Simulation summary

compound; symmetry; system; experimental value; functional; result
KHgTlCl₆; P312; -; -; HSE06; "elastic stiffness constant C33 13.56 GPa; elastic stiffness constant C44 5.28 GPa; Poisson's ratio (Voigt–Reuss–Hill average) 0.398; v_L (polycrystal) 2.254 km/s; polycrystalline shear wave velocity 0.926 km/s; Debye temperature (elastic) 98.95 K"
Cs2CuAuC4; P4/mmm; -; -; BEEF-vdW; "elastic stiffness constant C33 259.1 GPa; elastic stiffness constant C44 1.22 GPa; Poisson's ratio (Voigt–Reuss–Hill average) 0.296"
khatyrkite (Al₂Cu); -; -; Poisson's ratio 0.34, Debye temperature 402 K (single crystal, from elastic constants, pulse-echo-overlap elastic constants at 4.2 K); PBEsol; "elastic stiffness constant C33 194.9 GPa; elastic stiffness constant C44 28.70 GPa; Poisson's ratio (Voigt–Reuss–Hill average) 0.324; v_L (polycrystal) 6.091 km/s; polycrystalline shear wave velocity 3.110 km/s; Debye temperature (elastic) 425.6 K"
elemental tin; P6₃/mmc; -; "Sn (I41/amd): Poisson's ratio 0.34 (298 K), transverse speed of sound 1594 m/s (293 K); Sn (body-centred tetragonal, I41/amd): Knoop hardness 7 kgf/mm²; Sn (white, I41/amd): longitudinal speed of sound 3.3 km/s (298 K)"; r2SCAN; "elastic stiffness constant C33 90.12 GPa; elastic stiffness constant C44 21.65 GPa; Poisson's ratio (Voigt–Reuss–Hill average) 0.254; theoretical Vickers hardness (H_v, empirical model) 3.857 GPa; v_L (polycrystal) 3.726 km/s; polycrystalline shear wave velocity 2.140 km/s"
Au₇Li; I4/mmm; -; -; HSE06; "elastic stiffness constant C33 148.5 GPa; elastic stiffness constant C44 39.30 GPa; Poisson's ratio (Voigt–Reuss–Hill average) 0.398; v_L (polycrystal) 3.134 km/s; polycrystalline shear wave velocity 1.289 km/s; Debye temperature (elastic) 168.8 K"
TlRbLi₂Te₂; P4mm; lattice parameters set to CsRbLi₂Te₂ values; -; PBEsol; "elastic stiffness constant C33 13.30 GPa; elastic stiffness constant C44 2.15 GPa; Poisson's ratio (Voigt–Reuss–Hill average) 0.265"
RuAgCo2Al4; I4/mmm; -; -; r2SCAN; "elastic stiffness constant C33 238.4 GPa; elastic stiffness constant C44 117.6 GPa; Poisson's ratio (Voigt–Reuss–Hill average) 0.263; v_L (polycrystal) 6.704 km/s; polycrystalline shear wave velocity 3.804 km/s; Debye temperature (elastic) 537.8 K"
IrRu4Ag; P3m1; on the lattice of IrCo4Ag; -; r2SCAN; "elastic stiffness constant C33 837.3 GPa; elastic stiffness constant C44 139.3 GPa; Poisson's ratio (Voigt–Reuss–Hill average) 0.321; v_L (polycrystal) 6.982 km/s; polycrystalline shear wave velocity 3.588 km/s; Debye temperature (elastic) 513.7 K"
Ba₅CuZn₄; P4/mmm; -; -; r2SCAN; "elastic stiffness constant C33 38.00 GPa; elastic stiffness constant C44 14.84 GPa; Poisson's ratio (Voigt–Reuss–Hill average) 0.259; v_L (polycrystal) 2.844 km/s; polycrystalline shear wave velocity 1.622 km/s; Debye temperature (elastic) 167.1 K"
Sc₄FeZn₃; P4/mmm; -; -; r2SCAN; "elastic stiffness constant C33 122.6 GPa; elastic stiffness constant C44 70.46 GPa; Poisson's ratio (Voigt–Reuss–Hill average) 0.257; v_L (polycrystal) 5.613 km/s; polycrystalline shear wave velocity 3.211 km/s; Debye temperature (elastic) 408.6 K"
Rb2Sn2SbBi; P3m1; -; -; r2SCAN; "elastic stiffness constant C33 33.61 GPa; elastic stiffness constant C44 13.92 GPa; Poisson's ratio (Voigt–Reuss–Hill average) 0.255; v_L (polycrystal) 2.809 km/s; polycrystalline shear wave velocity 1.612 km/s; Debye temperature (elastic) 155.6 K"
Pt₃Se₂; R32; -; -; HSEsol; "elastic stiffness constant C33 250.0 GPa; elastic stiffness constant C44 18.97 GPa; Poisson's ratio (Voigt–Reuss–Hill average) 0.391; v_L (polycrystal) 3.730 km/s; polycrystalline shear wave velocity 1.577 km/s; Debye temperature (elastic) 202.1 K"
Ti₃NbFe₂; P4/mmm; -; -; HSE06; "elastic stiffness constant C33 305.0 GPa; elastic stiffness constant C44 109.2 GPa; Poisson's ratio (Voigt–Reuss–Hill average) 0.259; v_L (polycrystal) 6.918 km/s; polycrystalline shear wave velocity 3.944 km/s; Debye temperature (elastic) 538.1 K"
CaCuZnGe2; I-4m2; -; -; HSE12; "elastic stiffness constant C33 150.9 GPa; elastic stiffness constant C44 54.79 GPa; Poisson's ratio (Voigt–Reuss–Hill average) 0.228; v_L (polycrystal) 4.949 km/s; polycrystalline shear wave velocity 2.937 km/s; Debye temperature (elastic) 367.3 K"
CsRbMgFeH₆; P3m1; -; -; PBEsol; "elastic stiffness constant C33 111.3 GPa; elastic stiffness constant C44 6.76 GPa; Poisson's ratio (Voigt–Reuss–Hill average) 0.251; v_L (polycrystal) 3.442 km/s; polycrystalline shear wave velocity 1.984 km/s; Debye temperature (elastic) 263.9 K"
CsLuZnF₆; P312; lattice parameters set to CsScZnF₆ values; -; PBEsol; "elastic stiffness constant C33 49.00 GPa; elastic stiffness constant C44 14.18 GPa; Poisson's ratio (Voigt–Reuss–Hill average) 0.377; v_L (polycrystal) 3.436 km/s; polycrystalline shear wave velocity 1.527 km/s; Debye temperature (elastic) 194.2 K"
Sr₅Bi₂OSe; P4/mmm; -; -; r2SCAN; "elastic stiffness constant C33 80.87 GPa; elastic stiffness constant C44 23.37 GPa; Poisson's ratio (Voigt–Reuss–Hill average) 0.226; v_L (polycrystal) 3.789 km/s; polycrystalline shear wave velocity 2.255 km/s; Debye temperature (elastic) 233.6 K"
delafossite ScCuO2; R-3m; -; -; r2SCAN; "elastic stiffness constant C33 394.2 GPa; elastic stiffness constant C44 18.45 GPa; Poisson's ratio (Voigt–Reuss–Hill average) 0.358; v_L (polycrystal) 6.820 km/s; polycrystalline shear wave velocity 3.209 km/s; Debye temperature (elastic) 459.4 K"
ZrPt5Ag2; I4/mmm; on the lattice of ZrPt5Cu2; -; PBEsol; "elastic stiffness constant C33 391.1 GPa; elastic stiffness constant C44 175.1 GPa; Poisson's ratio (Voigt–Reuss–Hill average) 0.361; v_L (polycrystal) 5.005 km/s; polycrystalline shear wave velocity 2.334 km/s; Debye temperature (elastic) 320.1 K"
La₂Rh₄PdBi₃; P4̄m2; -; -; r2SCAN; "elastic stiffness constant C33 139.5 GPa; elastic stiffness constant C44 28.05 GPa; Poisson's ratio (Voigt–Reuss–Hill average) 0.387; v_L (polycrystal) 3.645 km/s; polycrystalline shear wave velocity 1.567 km/s; Debye temperature (elastic) 187.7 K"
AlGaN2; P3m1; -; -; r2SCAN; "elastic stiffness constant C33 402.9 GPa; elastic stiffness constant C44 107.2 GPa; Poisson's ratio (Voigt–Reuss–Hill average) 0.251; theoretical Vickers hardness (H_v, empirical model) 18.50 GPa; v_L (polycrystal) 8.807 km/s; polycrystalline shear wave velocity 5.082 km/s"
V₈Cr; I4/mmm; -; -; PBEsol; "elastic stiffness constant C33 321.7 GPa; elastic stiffness constant C44 16.80 GPa; Poisson's ratio (Voigt–Reuss–Hill average) 0.415; v_L (polycrystal) 6.170 km/s; polycrystalline shear wave velocity 2.350 km/s; Debye temperature (elastic) 340.0 K"
Sr₂RhCoN; P4/mmm; -; -; PBEsol; "elastic stiffness constant C33 306.1 GPa; elastic stiffness constant C44 24.75 GPa; max. atomic spin moment m_s 1.651 μB; Poisson's ratio (Voigt–Reuss–Hill average) 0.283; v_L (polycrystal) 4.590 km/s; polycrystalline shear wave velocity 2.524 km/s"
CsCuSe; P6₃/mmc; lattice parameters set to TlCuSe values; -; BEEF-vdW; "elastic stiffness constant C33 82.09 GPa; elastic stiffness constant C44 32.63 GPa; Poisson's ratio (Voigt–Reuss–Hill average) 0.286; v_L (polycrystal) 4.087 km/s; polycrystalline shear wave velocity 2.238 km/s; Debye temperature (elastic) 252.2 K"
LaCoSb; I4₁md; -; -; r2SCAN; "elastic stiffness constant C33 134.9 GPa; elastic stiffness constant C44 9.22 GPa; Poisson's ratio (Voigt–Reuss–Hill average) 0.401; v_L (polycrystal) 3.951 km/s; polycrystalline shear wave velocity 1.605 km/s; Debye temperature (elastic) 188.3 K"
hcp Ar; P63/mmc; -; Ar (solid, Fm-3m): Poisson's ratio 0.261 (76.8 K, Hill average of single-crystal elastic constants); r2SCAN+D3(BJ); "elastic stiffness constant C33 6.73 GPa; elastic stiffness constant C44 1.64 GPa; Poisson's ratio (Voigt–Reuss–Hill average) 0.249"
InTlCl₆; R3̄; -; -; SOGGA11; "elastic stiffness constant C33 43.48 GPa; elastic stiffness constant C44 12.36 GPa; Poisson's ratio (Voigt–Reuss–Hill average) 0.317; v_L (polycrystal) 3.080 km/s; polycrystalline shear wave velocity 1.594 km/s; Debye temperature (elastic) 169.7 K"
Na₃Ca₃Sb₂Bi; P6̄2m; -; -; PBEsol; "elastic stiffness constant C33 70.12 GPa; elastic stiffness constant C44 24.51 GPa; Poisson's ratio (Voigt–Reuss–Hill average) 0.219; v_L (polycrystal) 3.932 km/s; polycrystalline shear wave velocity 2.359 km/s; Debye temperature (elastic) 253.7 K"
MgLi₂SnS₄; I4̄2m; -; -; PBEsol+D3(BJ); "elastic stiffness constant C33 47.83 GPa; elastic stiffness constant C44 20.06 GPa; Poisson's ratio (Voigt–Reuss–Hill average) 0.346; v_L (polycrystal) 4.771 km/s; polycrystalline shear wave velocity 2.312 km/s; Debye temperature (elastic) 279.4 K"
Cs₃ClBr₂; P3̄m1; -; -; LDA; "elastic stiffness constant C33 21.31 GPa; elastic stiffness constant C44 13.80 GPa; Poisson's ratio (Voigt–Reuss–Hill average) 0.327; v_L (polycrystal) 2.600 km/s; polycrystalline shear wave velocity 1.320 km/s; Debye temperature (elastic) 127.0 K"
RbInBiH; P3m1; lattice parameters set to RbGaBiH values; -; SG4; "elastic stiffness constant C33 27.97 GPa; elastic stiffness constant C44 17.46 GPa; Poisson's ratio (Voigt–Reuss–Hill average) 0.308; v_L (polycrystal) 2.817 km/s; polycrystalline shear wave velocity 1.484 km/s; Debye temperature (elastic) 164.4 K"
Nb6Sn2As; P-62m; -; -; PBEsol; "elastic stiffness constant C33 236.0 GPa; elastic stiffness constant C44 67.80 GPa; Poisson's ratio (Voigt–Reuss–Hill average) 0.335; v_L (polycrystal) 5.362 km/s; polycrystalline shear wave velocity 2.669 km/s; Debye temperature (elastic) 339.0 K"